First-principles data

Q: What does GGA-PBEsol give for TiO2 (space group P42/nmc) (at 7.5 GPa)?
A: The density ρ is 4.770 g cm⁻³, the average nearest-neighbor distance ⟨dNN⟩ is 1.887 Å and the shortest Ti–X distance (X any atom) is 1.887 Å.
When TiO2 (tetragonal 4/mmm) at ambient pressure is measured, the density is 4250 kg/m³ (single crystal).

Q: What does r²SCAN give for tetragonal GeBi2S2Te2 (space group I-4m2)?
A: The calculated bandgap is 0.0 eV.

Q: What does GGA-PBEsol give for trigonal ordered Cd0.5Hg0.5Se0.5Te0.5 (space group P3m1)?
A: The second-order elastic constant C44 is 11.34 GPa, the isotropic Poisson ratio (VRH) is 0.365, the vL (polycrystal) is 3.043 km s⁻¹, the shear sound speed (polycrystalline) is 1.403 km s⁻¹ and the Debye characteristic temperature from elastic data is 148.9 K.

Task: estimate the GGA-PBE result for hexagonal VC (space group P6_3/mmc) (initialized in the wurtzite phase).
Answer: DOS(EF) 0.725 states/eV per atom, mean magnitude of the group velocity on the Fermi surface 3.476 10⁵ m/s and E − E_rocksalt 101.6 meV/atom

Task: estimate the GGA-PBEsol result for hexagonal Ti2InC (space group P6_3/mmc) (uniaxially strained by +2.25% along [11-20]).
Answer: atomic volume 15 Å³ per atom

Q: What does GGA-PBEsol give for trigonal ordered Hg0.5Cd0.5S0.75Se0.25 (space group P3m1) (ε_biax = -1.5% in the (11-20) plane)?
A: The atomic volume is 26 Å³ per atom.

Q: What does vdW-DF-cx give for tetragonal BaMnGe (space group P4/nmm) (ε_biax = -1.6% in the (001) plane)?
A: The electronic density of states near the Fermi level (within about 0.2 eV) is 0.526 states/eV per atom and the largest on-site spin moment is 3.543 Bohr magnetons.
Experimentally, unstrained BaMnGe (P4/nmm) has an ordered moment of 3.7 μB (for Mn, by neutron diffraction).

Q: What does PET-OMAD-S (machine-learned potential) give for orthorhombic Zn3CTe (space group Pmmm) (at 16 gigapascals)?
A: The atomic volume is 15 Å³ per atom.

Task: estimate the GGA-PBEsol result for elpasolite Rb2KScF6 (remark: doubtful).
Answer: hole effective mass (harmonic mean over directions) 5.622 m_e

Task: estimate the r²SCAN result for trigonal AlWCN (space group P3m1) (remark: doubtful: it includes the strain energy of another functional's geometry).
Answer: enthalpy of formation -0.3 eV atom⁻¹

Task: estimate the PET-OMat-S (machine-learned potential) result for monoclinic Ga5SbP4As2 (space group Cm).
Answer: atomic volume 23 Å³ per atom

Q: What does GGA-PBEsol give for orthorhombic ScPb2TaO6 (space group Amm2) (uniaxially strained by +1% along [001])?
A: The first-shell Ta bond distance (max.) is 1.957 Å and the mean ε_trans is -0.204 %.

Q: What does MACE-MPA-0 (machine-learned potential) give for tetragonal Ba2MnCrO6 (space group P4/mmm) (remark: not the ground state)?
A: The Voigt–Reuss–Hill shear modulus is 68.89 GPa, the Young's modulus E in the Hill approximation is 170.6 GPa, the second-order elastic constant C11 is 209.2 GPa, the second-order elastic constant C12 is 83.07 GPa, the second-order elastic constant C13 is 73.54 GPa and the second-order elastic constant C33 is 128.6 GPa.

Q: What does LDA give for orthorhombic MgSiAs2 (space group Pna2_1)?
A: The calculated bandgap is 1.5 eV.
As measured, MgSiAs2 (I-42d) has a band gap of 1.83 eV.

Task: estimate the r²SCAN result for Sb (space group Pm-3m).
Answer: atomic volume 30 Å³ per atom
Experiment gives it a volume of 31.55 Å³/atom (diffraction).

Task: estimate the GGA-PBEsol result for monoclinic HfNbTi2O8 (space group Cm) (ε_biax = -0.8% in the (100) plane) (remark: doubtful).
Answer: electronic density of states near the Fermi level (within about 0.4 eV) 0.305 states/eV per atom

Q: What does GGA-PBEsol give for tetragonal Sc2Pd3Al3 (space group P-4m2)?
A: The electronic density of states near the Fermi level (within about 0.2 eV) is 0.731 states/eV per atom.

Q: What does GGA-PBE give for trigonal ordered Cd0.5Zn0.5Te (space group P3m1)?
A: The calculated bandgap is 0.8 eV.

Q: What does r²SCAN give for orthorhombic CdZn2SnSe2Te2 (space group Cmm2)?
A: The atomic volume is 30 Å³ per atom.

Task: estimate the CHGNet 0.3.0 (machine-learned potential) result for MgO (uniaxially strained by +0.75% along [110]).
Answer: E_strained − E_unstrained 0.343 meV/atom and uniaxial tensile stress (negative in compression) 1.512 GPa

Task: estimate the r²SCAN result for monoclinic MoV3O8 (space group Cm) (at 12 gigapascals).
Answer: electronic density of states near the Fermi level (within about 0.4 eV) 0.359 states/eV per atom

Q: What does GGA-PBE give for tetragonal WSi2 (space group I4/mmm) (-2.4% uniaxial strain along [001])?
A: The lowest zone-center optical phonon frequency (negative if imaginary) is 254.1 cm⁻¹.

Q: What does MACE-MPA-0 (machine-learned potential) give for orthorhombic ordered GeS0.6Se0.4 (space group Imm2)?
A: The lowest zone-center optical phonon frequency (negative if imaginary) is -43.14 cm⁻¹.

Q: What does GGA-PBEsol give for orthorhombic NbWV2O8 (space group Cmm2) (treated as non-magnetic)?
A: The electronic density of states near the Fermi level (within about 0.4 eV) is 0.567 states/eV per atom and the energy relative to the ferromagnetically initialized configuration is 72.08 meV per V atom.

Q: What does GGA-PBEsol give for trigonal SnSi2Ge3 (space group P3m1) (uniaxially strained by +2.4% along [1-100])?
A: The a-axis lattice constant is 4.120 Å, the lattice parameter c is 9.948 Å, the density ρ is 4.530 g cm⁻³, the average nearest-neighbor distance ⟨dNN⟩ is 2.458 Å, the minimum first-shell distance around Ge is 2.393 Å and the first-shell Ge bond distance (max.) is 2.572 Å.

Task: estimate the r²SCAN result for GaAlB2Sb4 (space group Pmm2).
Answer: calculated bandgap 0.0 eV

Q: What does LDA give for hexagonal WPCl (space group P-6m2)?
A: The electronic density of states near the Fermi level (within about 0.2 eV) is 0.656 states/eV per atom.

Task: estimate the SevenNet-0 (machine-learned potential) result for monoclinic ordered Rb0.5K0.5Re2As2 (space group C2/m) (ε_biax = +1% in the (010) plane) (remark: doubtful: it relaxed to a cell whose proportions differ from the given one's by over 8%).
Answer: atomic volume 24 Å³ per atom

Task: estimate the LDA result for zinc-blende Si0.5Ge0.5.
Answer: calculated bandgap 0.5 eV
In experiments on Si0.5Ge0.5 (alloy, amorphous), the optical gap is 1.45 eV (film, hydrogenated a-Si,Ge:H, about 50 at.% Ge, glow discharge, Tauc plot).

Q: What does LDA give for CsCl-type CsAu (space group Pm-3m) (at 2 gigapascals)?
A: The calculated bandgap is 0.8 eV.
Experimentally, CsAu (Pm-3m) at ambient pressure has an optical gap of 2.6 eV (optical absorption).

Task: estimate the PBE+D3(BJ) result for orthorhombic TaW2ReSe8 (space group Pmm2).
Answer: net magnetization 0.0 Bohr magnetons per atom

Task: estimate the vdW-DF-cx result for monoclinic ordered Hf0.5Zr0.5N (space group C2/m).
Answer: atomic volume 12 Å³ per atom